Calculated properties

Q: What does GGA-PBEsol give for a neutral Sn vacancy in SnSiO4 in Cmmm (under -1.5% of biaxial strain in the (010) plane ({110} on the underlying tetragonal axes), 24-atom cell)?
A: The maximum atom-resolved spin moment is 0.619 μB.

Task: estimate the GGA-PBE result for the (11-20) Mn2NiAuSb2 surface in R3m, #160 (4.3 Å thick film).
Answer: maximum atom-resolved spin moment 4.363 μB

Task: estimate the DFT-LDA result for the (11-20) AgCrSeTe surface in R3m, #160 (3.8 Å thick film).
Answer: maximum atom-resolved spin moment 2.729 μB

Q: What does DFT-LDA give for AgCrSe2 in R3m (under +1% of biaxial strain in the (0001) plane)?
A: The maximum atom-resolved spin moment is 3.342 μB.
In the lab, unstrained AgCrSe2 (layered R3m, ordered Ag) shows an ordered moment of 2.58 μB (for Cr, 1.5 K, neutron powder diffraction).

Task: estimate the WC result for copper chromium disulfide in R3m, #160.
Answer: maximum atom-resolved spin moment 2.872 μB
Experimentally, CuCrS2 (R3m) has an ordered moment of 2.37 μB (for Cr, by neutron diffraction).

Task: estimate the r²SCAN result for ilmenite-type manganese metastannate in R-3, #148.
Answer: maximum atom-resolved spin moment 4.156 μB

Q: What does HSE give for tetragonal LiErO2?
A: The maximum atom-resolved spin moment is 2.955 μB.

Task: estimate the vdW-DF-cx result for MnNi2Cl6 in C2/m, #12.
Answer: maximum atom-resolved spin moment 4.584 μB